Computed values

With rev-vdW-DF2, we obtain for GeSb2SeTe3 (space group #160) (remark: doubtful: the gap is so narrow that the bands may be inverted) an electron effective mass of 0.12 mₑ.
With PBEsol, we obtain for the (100) surface of ScVSn2 (space group Pmn21) (4.2 Å film) a surface energy σ of 1.05 J/m².
With PBEsol, we obtain for tetragonal PbTiO3 (space group P4mm) (under +2% of biaxial strain in the (001) plane) a unit cell dimension a of 3.952 Å and a c of 4.032 Å. In the lab, unstrained PbTiO3 (tetragonal, P4mm) shows a = 3.904, c = 4.151 Å.
With r²SCAN, we obtain for a Se dopant on a Br site in Ti2PBr (space group #187) ((0001) biaxial strain ε∥ = +2% (ordered-cell indexing), 25% Se) a D(E) averaged from about 0.4 eV below to about 0.4 eV above EF of 0.832 states/eV per atom.
With PBE, we obtain for a (11-20)-oriented δ-WN surface (space group #187) (8.6 Å thick film) a D(E) averaged from about 0.2 eV below to about 0.2 eV above EF of 0.545 states/eV per atom.
Calculations on a neutral Al-on-Ag antisite defect in AgAl3 (space group #65) (Ag-rich limit, 32-atom supercell) with PBEsol yield a formation energy of 0.16 eV.
With PBEsol, we obtain for Hf4NiP (space group #124) an enthalpy of formation of -0.70 eV per atom.
With PBEsol, we obtain for GaAlS3 (space group #161) an elastic stiffness constant C33 of 170.9 GPa, an elastic stiffness constant C44 of 36.95 GPa, a ν_VRH of 0.303, a longitudinal wave velocity of the polycrystalline aggregate of 6.588 km s⁻¹, an aggregate shear-wave velocity VS of 3.501 km s⁻¹ and an elastic Debye temperature θD of 448.6 K.
Calculations on a 2D form of CdI2-type MnI2 (2-layer slab) with HSEsol (remark: not the ground state) yield a net spin moment of 1.67 Bohr magnetons per atom.
With HSE06@PBE, we obtain for a (11-20)-oriented wurtzite InP surface (8.4 Å thick film) a computed Eg (direct) of 2.124 eV. As measured, InP (wurtzite, P63mc) has a band gap of 1.49 eV (nanostructure, 10 K, transient Rayleigh scattering).
Calculations on a 2D form of BiSbTe3 (space group #160) (3-layer slab) with LDA yield an electron affinity of 4.66 eV.
With PBEsol, we obtain for Se substituting for As in CaMg2As2 (space group P-3m1) (1 in 12) a unit cell dimension a of 4.351 Å, a c of 7.006 Å, an average bond length at the dopant site (7 nearest neighbors) of 2.902 Å and a ΔV/V (per-atom volumes) of 0.125 %.
Calculations on Ge5SiAsP5 (space group #8) with SevenNet-l3i5 (machine-learned potential) (remark: doubtful: it includes the strain energy of another functional's geometry) yield an enthalpy of formation of -0.01 eV per atom.
With PBEsol, we obtain for a neutral Hf vacancy in CaHfCd6 (space group P4/mmm) (32-atom cell) a D(E) averaged from about 0.4 eV below to about 0.4 eV above EF of 0.607 states/eV per atom.
With MS2, we obtain for a (001)-oriented pyrite-type SiP2 surface (space group #205) (11.4 Å thick film) an E_vac − E_VBM of 4.98 eV.
With LDA, we obtain for a (11-20)-oriented HfZrN2 surface (space group #187) (7.8 Å thick film) a surface energy σ of 3.07 J/m².
Calculations on YTh (space group P4/mmm) with r²SCAN (remark: doubtful) yield a GH of 30.11 GPa, an enthalpy of mixing ΔH_mix with respect to pure Fm-3m thorium and Fm-3m yttrium of 12.39 meV/atom, a ν_VRH of 0.233, a longitudinal wave velocity of the polycrystalline aggregate of 3.243 km s⁻¹, an aggregate shear-wave velocity VS of 1.915 km s⁻¹ and an elastic Debye temperature θD of 198.0 K.
Calculations on a neutral Pt interstitial in PtCuAl3 (space group P-3m1) (30-atom cell) with PBE yield a D(E) averaged from about 0.4 eV below to about 0.4 eV above EF of 0.213 states/eV per atom.
Calculations on a (11-20)-oriented w-BN surface (7.6 Å thick film) with PBEsol yield a computed Eg (direct) of 4.147 eV. In the lab, BN (hexagonal (h-BN), P63/mmc) shows a smallest direct gap of 6.4 eV (film, 300 K, photocurrent spectroscopy).
Calculations on S substituting for Cl in rock-salt AgCl (space group Fm-3m) (12.5% S) with PBEsol (remark: doubtful) yield a net spin magnetization integrated over the cell of 0.359 Bohr magnetons and a maximum local spin moment of 0.052 Bohr magnetons.
With r²SCAN, we obtain for a K dopant on a Rb site in Rb2ZnNiCl6 (space group #147) (1 of 6 replaced) a unit cell dimension a of 6.989 Å, a c of 5.944 Å, an average bond length at the dopant site (12 nearest neighbors) of 3.558 Å and a ΔV/V (per-atom volumes) of -0.707 %.
With r²SCAN, we obtain for Ti2Pt2GeSi (space group #115) (biaxially strained by -0.75% in the (001) plane) a computed largest Eg near the Fermi energy of 1.036 eV and a computed HOMO-LUMO energy gap ΔEHL of 1.036 eV.
With HSE06, we obtain for a neutral As vacancy defect (next to 6 Ag and 3 Ca) in CaAgAs (space group #157) (27 atoms per supercell) a computed largest Eg near the Fermi energy of 0.225 eV and a computed HOMO-LUMO energy gap ΔEHL of 0.000 eV.
With PBEsol, we obtain for a neutral Te interstitial in ZnTe (space group P63mc) (36-atom cell, Te-rich) a formation energy of 2.42 eV.
With r2SCAN+D3(BJ), we obtain for WMo3S8 (space group #8) a directionally averaged hole effective mass (harmonic mean) of 0.700 mₑ.
Calculations on a 2D form of TiSnS2Se2 (space group #10) (layer number N = 1) with MS2 yield a computed bandgap energy of 0.00 eV.
With PET-OMat-S (machine-learned potential), we obtain for a 2D form of HfZrV2S3Se5 a mixing enthalpy ΔH_mix with respect to Hf2V2S3Se5 and Zr2V2S3Se5 in the same 2D structure of 0.319 meV/atom.
With PBEsol, we obtain for Ti3Ni3Al2 (space group #6) a unit cell dimension a of 5.060 Å, a b-axis lattice constant of 4.170 Å, a c of 5.301 Å and a β (conventional cell) of 108.2 °.
Calculations on Al5P2As3 (space group #119) with r²SCAN yield a cell volume per atom of 21.9 Å³ per atom.
With r²SCAN, we obtain for NiAs-type PtBi (space group #194) a mean Fermi speed of 9.287 10⁵ m/s.
Calculations on LuBa2Cu3O6 (space group #123) with r²SCAN yield an enthalpy of formation of -2.10 eV per atom.
Calculations on FeCoNi (space group P3m1) with EAM (force field) yield a cell volume per atom of 11.2 Å³ per atom.